When ZrWMo2S8 in P-6m2 is calculated with DFT (LDA), the density of states within about 0.4 eV of the Fermi level is 0.147 states/eV per atom.

When BaCa2MgSn2O8 in P-3 is calculated with hybrid DFT (HSE06) (remark: doubtful), the hole mass (harmonic mean over directions) is 2.192 m_e.

When PtPdCu2(110) surface in Fm-3m (8.4 Å thick film) is calculated with HISS+SOC (remark: doubtful: it includes the strain energy of another functional's geometry), the surface energy is 1.55 J/m2.

When chromium incorporated on the silver sublattice in AgNCO in Cmcm (12.5% Cr doping) is calculated with r²SCAN+D3(BJ), the net spin moment of the cell is 4.998 μB and the largest spin moment on one atom is 3.645 μB.

When the (010) surface of orthorhombic CoSe2 in Pnnm (14.3 Å film) is calculated with DFT-PBEsol, the surface energy is 0.51 J/m2.

We ran DFT-PBEsol on a (110) slab of PdAuIn2 (about 12 Å thick, with antimony in place of the outermost indium) and found that its work function is 4.33 eV.

We ran HSE06+D3 on ordered PtS1.5Se0.5 in P2_1/m and found that its theoretical band gap is 1.04 eV.

We ran DFT-PBEsol on the (100) surface of CsCNSe in Pnma (4.0 Å film) and found that its electron affinity is 1.67 eV.

We ran PET-OMAD-S+D3(BJ) (machine-learned potential) on YAsS4 in P-1 (remark: without LO-TO splitting) and found that its highest zone-center phonon is 447 cm-1.

We ran SCAN+rVV10 on a neutral vacant selenium site (site 1 of 2) in RbCrSe2 in R3m (calculated in a cell of 28 atoms) and found that its net spin moment of the cell is 23 μB and its largest spin moment on one atom is 3.544 μB.

We ran HSEsol on Sn2TiO4 in P42/mbc and found that its theoretical widest gap near the Fermi level is 1.987 eV and its theoretical gap between filled and empty levels is 1.987 eV. Experiment gives Sn2TiO4 (P42/mbc) a band gap of 1.5 eV (powder, surface photovoltage spectroscopy).

We ran DFT (r2SCAN) on manganese incorporated on the aluminum sublattice (next to 9 Al and 3 Mo) in MoAl5 in C2/c (1 out of 30) and found that its density of states within about 0.4 eV of the Fermi level is 0.236 states/eV per atom, its spin polarisation near the Fermi level is -11.89 %, its net spin moment of the cell is 4.21 μB and its largest spin moment on one atom is 3.682 μB.

We ran DFT-PBEsol on Zn3Al2Se6 in R3 and found that its shear modulus (Hill average) is 24.25 GPa, its Young's modulus (Hill average) is 61.58 GPa, its elastic constant C11 is 74.06 GPa and its elastic constant C12 is 29.63 GPa.

We ran DFT-PBEsol on Ca3AgAu2PSb2 in Amm2 and found that its highest zone-centre vibration of the computed cell is 254.3 cm⁻¹.

When Au3In3Sn2(110) surface in Pmm2 (4.8 Å thick film) is calculated with DFT (r2SCAN), the density of states within about 0.2 eV of the Fermi level is 0.415 states/eV per atom.

We ran SCAN on KCrS2 in P-3m1 and found that its theoretical band gap is 2.02 eV.

When Sc5TiAs6(010) surface in C2/m (17.0 Å thick film) is calculated with BEEF-vdW, the density of states within about 0.2 eV of the Fermi level is 0.298 states/eV per atom.

We ran DFT (r2SCAN) on the (10-10) surface of La6RuSn2 in P-62m (21.8 Å film) and found that its density of states within about 0.2 eV of the Fermi level is 1.023 states/eV per atom.

We ran r²SCAN+SOC on a neutral W vacancy in a sheet of NbWS2Te2 (36-atom cell) (remark: doubtful) and found that its work function is 5.08 eV.

We ran DFT (r2SCAN) on Ni3Cu(110) surface in P4/mmm (8.7 Å thick film) and found that its density of states within about 0.2 eV of the Fermi level is 1.102 states/eV per atom, its spin polarisation near the Fermi level is -75.41 % and its largest spin moment on one atom is 0.868 μB.

When a neutral vacant sulfur site (site 4 of 5) in a sheet of Mo3S5Te (calculated in a cell of 27 atoms) is calculated with DFT (r2SCAN) (remark: doubtful), the electron affinity is 4.23 eV.

When ScAgGa(11-20) surface in P6_3/mmc (8.9 Å thick film) is calculated with DFT (r2SCAN), the mean distance to the nearest neighbour is 2.694 Å, the distance between the film's outermost nuclei is 6.866 Å and the shortest distance between two atoms is 2.533 Å.

When Bi substituting for Sn in SnSe in I4/m (1 in 12) is calculated with hybrid DFT (HSE06), the theoretical widest gap near the Fermi level is 1.331 eV and the theoretical gap between filled and empty levels is 0.000 eV. As measured, undoped SnSe (orthorhombic layered (GeS type), Pnma) has a band gap of 0.8 eV (single crystal, 300 K, optical reflectance).

We ran DFT (r2SCAN) on the (100) surface of CrFe2Rh in I4/mmm (5.4 Å film) (remark: doubtful) and found that its density of states within about 0.2 eV of the Fermi level is 0.681 states/eV per atom, its spin polarisation near the Fermi level is -29.88 % and its largest spin moment on one atom is 3.799 μB.

When a neutral Rh-on-V antisite in VRh2Pt in Ama2 (32-atom cell, from the pure elements) is calculated with vdW-DF3-opt2 (remark: doubtful: it includes the strain energy of another functional's geometry), the formation energy is 2.08 eV.

When the (110) surface of PuIn in P4/mmm (8.8 Å film) is calculated with DFT (LDA), the work function is 3.95 eV.

When a neutral vacant nickel site in Ir3Ni in P4/mmm (calculated in a cell of 32 atoms) is calculated with r²SCAN+SOC, the density of states within about 0.4 eV of the Fermi level is 1.045 states/eV per atom.

When a (110) slab of Cd2ZnSe3 (thickness ≈ 8 Å, indexed as {21-30} in the underlying hexagonal cell) is calculated with hybrid DFT (HSE06), the theoretical band gap is 2.66 eV.

When Cd substituting for Al in BaCuZnAl in R3m (1 in 8) is calculated with hybrid DFT (HSE06), the density of states within about 0.4 eV of the Fermi level is 0.438 states/eV per atom.

We ran HISS+SOC on a neutral tellurium antisite on the tungsten site (12-fold site) in a sheet of WSTe (calculated in a cell of 36 atoms) and found that its electron affinity is 4.47 eV.

We ran DFT-PBEsol on TiNb2Zn6(10-10) surface in P6/mmm (12.6 Å thick film) and found that its density of states within about 0.2 eV of the Fermi level is 0.776 states/eV per atom.

We ran rVV10 on a neutral interstitial lithium atom in Ge2VF8 in C2/m (calculated in a cell of 33 atoms) and found that its net spin moment of the cell is 4 μB and its largest spin moment on one atom is 1.192 μB.